{"formula": "PrCoSi", "sg": "P4/nmm, tetragonal", "xc": "PBEsol", "formation energy [eV atom⁻¹]": -0.72}
{"formula": "Ta4VFe", "sg": "C2/m, monoclinic", "xc": "HSE06", "remark": "doubtful", "formation energy [eV atom⁻¹]": -0.02}
{"formula": "Ti5Fe", "sg": "Cmmm", "xc": "PBEsol", "formation energy [eV atom⁻¹]": -0.13}
{"formula": "ZrHf2Se4Te2", "sg": "P3m1, trigonal", "xc": "r²SCAN+rVV10", "formation energy [eV atom⁻¹]": -1.37}
{"formula": "CeAu2Si2", "sg": "I4/mmm, tetragonal", "xc": "OFR2", "formation energy [eV atom⁻¹]": -0.60}
{"formula": "Ba2Ni3O5", "sg": "Cmmm, orthorhombic", "xc": "PBEsol", "formation energy [eV atom⁻¹]": -1.58}
{"formula": "Au2CoSn", "sg": "P4/mmm, tetragonal", "xc": "PBEsol", "formation energy [eV atom⁻¹]": 0.19}
{"formula": "Sr4Cd3Ga", "sg": "Pmm2", "xc": "PET-MAD-S 1.6 (machine-learned potential)", "formation energy [eV atom⁻¹]": -0.34}
{"formula": "A15 triniobium aluminide", "sg": "Pm-3n, cubic", "xc": "r²SCAN+D3(BJ)-ATM", "formation energy [eV atom⁻¹]": -0.22, "measured": "formation enthalpy -77 kJ/mol (powder, 298 K, Knudsen effusion vapour pressure)"}
{"formula": "AlGa3Sn4Se4", "sg": "Pm, monoclinic", "xc": "LDA", "remark": "doubtful: it includes the strain energy of another functional's geometry", "formation energy [eV atom⁻¹]": -0.24}
{"formula": "Mg2ScPd3", "sg": "P4/mmm, tetragonal", "xc": "vdW-DF-C09", "formation energy [eV atom⁻¹]": -0.80}
{"formula": "ScTlS2O8", "sg": "P-3m1, trigonal", "xc": "r²SCAN", "formation energy [eV atom⁻¹]": -2.05}